Calculated properties

DFT-r2SCAN run on GdMgSn (I4/mmm) finished: site magnetic moment (max.) = 7.21 μ_B, saturation magnetisation μ_0M_s = 0.00 T, absolute spin polarisation at the Fermi level = 0.00 %, ferromagnetic stabilization energy relative to the lowest competing magnetic order = -25 meV per magnetic atom
r2SCAN+U run on monoclinic Cu2VO5 (P2_1/c, No. 14) finished: site magnetic moment (max.) = 0.66 μ_B, saturation magnetisation μ_0M_s = 0.00 T, ferromagnetic stabilization energy relative to the lowest competing magnetic order = -8.4 meV per magnetic atom
DFT-r2SCAN run on orthorhombic Sc4GaTe (Pnma, No. 62) (remark: the magnetic order is undecided) finished: site magnetic moment (max.) = 0.35 μ_B, saturation magnetisation μ_0M_s = 0.00 T, absolute spin polarisation at the Fermi level = 0.00 %, ferromagnetic stabilization energy relative to the lowest competing magnetic order = -8 meV per magnetic atom
DFT-r2SCAN run on Sr3PrMn2O8 (Amm2) (remark: 4f moments left out; the magnetic order is undecided) finished: site magnetic moment (max.) = 2.97 μ_B, saturation magnetisation μ_0M_s = 0.45 T, absolute spin polarisation at the Fermi level = 100 %, ferromagnetic stabilization energy relative to the lowest competing magnetic order = 1 meV per magnetic atom
r2SCAN+U run on rhombohedral Ni3TeO6 (R3, No. 146) finished: site magnetic moment (max.) = 1.70 μ_B, saturation magnetisation μ_0M_s = 0.00 T, ferromagnetic stabilization energy relative to the lowest competing magnetic order = -11 meV per magnetic atom; vs experiment: ordered moment = 1.93 μB (for Ni, taken as equal on the three Ni sites, at 1.5 K, by neutron diffraction, on a powder)
DFT-r2SCAN run on orthorhombic Mn3Fe (Immm, No. 71) finished: site magnetic moment (max.) = 3.30 μ_B, saturation magnetisation μ_0M_s = 0.00 T, absolute spin polarisation at the Fermi level = 0.00 %
DFT-r2SCAN run on monoclinic Sr2GaIrO6 (C2/m, No. 12) (remark: the magnetic order is undecided) finished: site magnetic moment (max.) = 0.76 μ_B, saturation magnetisation μ_0M_s = 0.00 T, absolute spin polarisation at the Fermi level = 0.00 %, ferromagnetic stabilization energy relative to the lowest competing magnetic order = -1 meV per magnetic atom
DFT-r2SCAN run on monoclinic BaFeTeO6 (C2, No. 5) finished: site magnetic moment (max.) = 3.12 μ_B, saturation magnetisation μ_0M_s = 0.00 T, ferromagnetic stabilization energy relative to the lowest competing magnetic order = -2 meV per magnetic atom
r2SCAN+U run on monoclinic CaFeSi2O6 (C2/c, No. 15) finished: site magnetic moment (max.) = 3.48 μ_B, saturation magnetisation μ_0M_s = 0.00 T, ferromagnetic stabilization energy relative to the lowest competing magnetic order = -1.7 meV per magnetic atom
DFT-r2SCAN run on FeTi2O5 (Cmcm) finished: site magnetic moment (max.) = 3.40 μ_B, saturation magnetisation μ_0M_s = 0.00 T, ferromagnetic stabilization energy relative to the lowest competing magnetic order = -31 meV per magnetic atom
DFT-r2SCAN run on orthorhombic VWMnB4 (Imm2, No. 44) finished: site magnetic moment (max.) = 2.44 μ_B, saturation magnetisation μ_0M_s = 0.00 T, absolute spin polarisation at the Fermi level = 0.00 %, ferromagnetic stabilization energy relative to the lowest competing magnetic order = -26 meV per magnetic atom
DFT-r2SCAN run on CaHoFe2O6 (Pmn21) (remark: 4f moments left out) finished: site magnetic moment (max.) = 3.56 μ_B, saturation magnetisation μ_0M_s = 0.00 T, ferromagnetic stabilization energy relative to the lowest competing magnetic order = -81 meV per magnetic atom